DFT results

YbMg2Sb2 (P-3m1), -1.5% biaxial strain in the (0001) plane | PBEsol | lattice strain Δd/d$_{0}$ of the (0001) planes 1.062 %
tetragonal As$_{2}$S$_{2}$Te (#109) | HSE06@PBE | theoretical smallest direct gap 2.015 eV
rhombohedral Ru$_{4}$GeC$_{3}$ (#160) | vdW-DF-C09 (remark: doubtful: it includes the strain energy of another functional's geometry) | E$_{form}$ 0.53 eV atom⁻¹
trigonal GaInN$_{2}$ (#156) | LDA | theoretical smallest direct gap 0.329 eV; vs experiment: In0.5Ga0.5N (alloy, wurtzite, P63mc): band gap 1.75 eV (film, 295 K, optical absorption)
orthorhombic Ta$_{2}$HfSi$_{6}$ (#21), +2.4% biaxial strain parallel to (010) | PET-OMat-S (machine-learned potential) | total energy per atom referenced to zero strain 20.23 meV per atom | mean in-plane stress (negative in compression) 8.543 GPa
α-quartz SiO$_{2}$, +1% biaxial (0001) strain at constant perpendicular cell length | PBEsol | mean nearest-neighbour distance 1.621 Å | shortest Si–neighbor distance in the first coordination shell 1.621 Å | maximum first-shell bond length around silicon 1.624 Å
cubic Pt$_{7}$Li (#225), uniaxial strain ∥ [110]: +1.6% | GFN1-xTB (tight binding) | average volume per atom 15.7 Å^3/atom; vs experiment: unstrained Pt7Li (Fm-3m): volume 14.41 Å³/atom (diffraction)
monoclinic InBAlN$_{3}$ (#4) | PET-OMat-S+D3(BJ) (machine-learned potential) | E$_{form}$ -0.81 eV atom⁻¹
monoclinic NbTa$_{7}$C$_{2}$N$_{2}$ (#6), -1.2% biaxial strain parallel to (010) | r2SCAN | average volume per atom 13.4 Å^3/atom
zinc-blende SnGe | LAK (remark: doubtful: it includes the strain energy of another functional's geometry) | energy relative to the P2 phase -402.4 meV per atom
trigonal MgBeO$_{2}$ (#156) | SevenNet-0 (machine-learned potential) | bulk modulus K 136 GPa
Zr6AlSb (C2/m), +1% biaxial strain in the (001) plane | PBEsol | theoretical energy gap 0.00 eV
rhombohedral AlCuAsCl (#160), -1.2% biaxial strain parallel to (0001) | vdW-DF-cx | hole eff. mass (directional harmonic avg.) 0.349 m₀ | total energy per atom referenced to zero strain 2.122 meV per atom | mean in-plane stress (negative in compression) -1.410 GPa
tetragonal NbHf$_{2}$Sr$_{3}$O$_{9}$ (#123) | PBE (remark: doubtful) | average DOS within approximately ±0.4 eV of the Fermi level 0.155 states/eV per atom
tetragonal GaRbH$_{4}$ (#119) | PBEsol | E$_{form}$ -0.12 eV atom⁻¹
Sn3ZnO4 (Pmm2), -1.5% biaxial strain in the (001) plane | PBE+D3(BJ) | average volume per atom 16.9 Å^3/atom
trigonal SnSiC$_{2}$ (#156), +1.2% biaxial strain parallel to (0001) | RPBE | theoretical smallest direct gap 1.670 eV
rhombohedral BiSb$_{3}$Se$_{3}$Te$_{3}$ (#160) | PET-OMAD-S+D3(BJ) (machine-learned potential) | bulk modulus K 48 GPa
WMoGe2Si2 (Cm), +2% biaxial strain in the (001) plane | r2SCAN | average DOS within approximately ±0.4 eV of the Fermi level 0.160 states/eV per atom | total energy per atom referenced to zero strain 17.28 meV per atom | mean in-plane stress (negative in compression) 9.323 GPa
tetragonal AlSc$_{2}$YN$_{4}$ (#119), uniaxial strain ∥ [100]: -0.75% | SevenNet-0+D3(BJ) (machine-learned potential) | average volume per atom 11.5 Å^3/atom
In2AlGaO6 (R3), -1% biaxial strain in the (0001) plane | PBE+D3 | hole eff. mass (directional harmonic avg.) 1.633 m₀
rhombohedral Cd$_{4}$Mg$_{3}$O$_{7}$ (#160) | PBE | average volume per atom 14.9 Å^3/atom
tetragonal ZrZn$_{4}$Sb$_{2}$As$_{2}$ (#123), +1.5% biaxial strain parallel to (001) | r2SCAN | average DOS within approximately ±0.2 eV of the Fermi level 0.269 states/eV per atom | mean in-plane stress (negative in compression) 1.517 GPa
tetragonal Co$_{6}$WTa (#123), uniaxial strain ∥ [110]: -1.2% | EAM (force field) | total energy per atom referenced to zero strain 0.605 meV per atom | axial stress under uniaxial loading (tensile positive) -1.415 GPa